Q: What does r2SCAN give for calcium iridium fluoride (CaIrF₆) (#148)?
A: The principal component of the electric field gradient at the iridium site is 46.0 ×10²¹ V/m² and the Ir-site field-gradient asymmetry parameter is 0.00.

Q: What does r2SCAN with HSE06 band edges give for W_Ta in strontium gallium tantalum oxide (SrGaTaO₅) (#15)?
A: The ZPL position for hole capture by a center of charge 0 is 3.97 eV, the structural relaxation energy after a defect of charge 0 captures a hole is 1.01 eV, the mean energy of the phonons coupled to hole capture by a centre of charge 0 is 90 meV, the Huang–Rhys factor S (lower bound, hole capture, q = 0) is 11.2, the crossing-point barrier for nonradiative multiphonon hole capture by the center in charge state 0 is 2.18 eV and the free-to-bound emission peak (radiative hole capture, initial q = 0) is 2.96 eV.

Experimentally, CoTi (Pm-3m) has a formation enthalpy of -82.6 kJ/mol (298 K, direct synthesis calorimetry).
Q: What does r2SCAN0 give for B2 CoTi (#221)?
A: The formation enthalpy is -0.49 eV atom⁻¹.

Q: What does r2SCAN give for the Ni-Rh-Ir compound NiRh₃Ir₃ (#176)?
A: The principal component of the electric field gradient at the iridium site is -0.75 ×10²¹ V/m², the Ir-site field-gradient asymmetry parameter is 0.47, the magnitude of the Ir quadrupole coupling constant is 14.9 MHz and the highest nuclear quadrupole resonance frequency of iridium is 7.70 MHz.

Task: estimate the r2SCAN+rVV10 result for BiIrF8 (P21/m).
Answer: Bi-site field-gradient asymmetry parameter 0.04, principal component of the electric field gradient at the iridium site 33.7 ×10²¹ V/m² and Ir-site field-gradient asymmetry parameter 0.03

Task: estimate the HSE06 result for Ca5(AsO4)3(O2) (P63/m).
Answer: computed VBM–CBM gap 2.34 eV

Task: estimate the HSE06 result for F on S's site in Cu2CdSnS4 (Pmn21) (site 2a at 0 0.32 0.9).
Answer: (+1/-1) transition level above the valence band 0.97 eV and (+1/-1) transition level below the conduction band 0.16 eV

Task: estimate the r2SCAN + spin-orbit coupling result for cobalt aluminum silicide (Co₅Al₄Si) (#123).
Answer: magnetocrystalline anisotropy K -0.022 MJ/m³ and magnetic anisotropy energy (MAE) -0.0039 meV per magnetic atom

Q: What does r2SCAN give for lanthanum gallium oxide (La₃Ga₅O₁₂) (#230) (temp. 600 K)?
A: The upper cut-off frequency enclosing 50% of the integrated spectral thermal conductivity κ(ω) for 100 nm grains is 48 cm-1 and the upper cut-off frequency enclosing 90% of the integrated spectral thermal conductivity κ(ω) for 100 nm grains is 149 cm-1.

Task: estimate the r2SCAN+rVV10 with HSE06 band edges result for cubic PbSe (100) with a tetragonal SrO₂ (001) overlayer (remark: this method missed its lab check).
Answer: band offset CBM(SrO₂) − CBM(PbSe) 2.90 eV

Task: estimate the r2SCAN + spin-orbit coupling result for orpiment (As₂S₃).
Answer: Seebeck coefficient α (undoped, direction of maximum σ, T = 900 K) 623 μV K⁻¹, zero-doping Seebeck coefficient at 900 K in the second most conductive principal direction -210 μV K⁻¹ and Seebeck coeff. (intrinsic, 3rd most conductive direction, 900 K) -607 μV K⁻¹

Task: estimate the r2SCAN + spin-orbit coupling result for maricite-type MnNaO₄P.
Answer: magnetocrystalline anisotropy K 0.014 MJ/m³ and magnetic anisotropy energy (MAE) 0.0070 meV per magnetic atom